Calculated properties

Zr2P3S (P4mm) / r2SCAN / magnetic moment per atom: 0.0 μB/atom
RhSb (Pnma) / the Boltzmann equation for a metal (r2SCAN, scaled by Ziman's formula, with PBEsol's spin-orbit correction) / ρph(77 K) from Ziman's resistivity formula: 6.07 μΩ-cm
Mg₄ZnIn₃ (P4/mmm) / r2SCAN+rVV10 / formation enthalpy: -0.1 eV per atom
Fe₃InSn₂ (P6/mmm) / r2SCAN / elastic shear modulus: 59 GPa / Young's modulus: 148 GPa
Hg₂Zn₂Te₃S (C2) / HSE06 / calculated smallest valence-to-conduction band separation at the same k-point: 0.99 eV
Ba₃Ge₂B₆O₁₆ (P1̄) / r2SCAN / V/N: 12 Å3/atom [observed: volume = 11.74 Å³/atom (293 K, diffraction)]
NbTeSe (P6₃mc) / vdW-DF3-opt2 / magnetic moment per atom: 0.0 μB/atom
Ti₂CN(001) (P4/mmm) / r2SCAN / E_surf: 1.6 J/m^2
Sc2In4O9 (P-3c1) / r2SCAN / formation enthalpy: -2.5 eV per atom
TmTaSi (P4/nmm) / r2SCAN / V/N: 20 Å3/atom
Nb₅Si₃ (pentaniobium trisilicide) (I4/mcm), (112) facet / r2SCAN / E_surf: 2.4 J/m^2
CsHg₂Br₄ (P1), wavelength: 200, thickness: 2000, diameter: 80, bias: 5, gap: HSE06, bands: semilocal / HSE06, with r2SCAN's spin-orbit correction / calculated photodiode Eg: 2.92 eV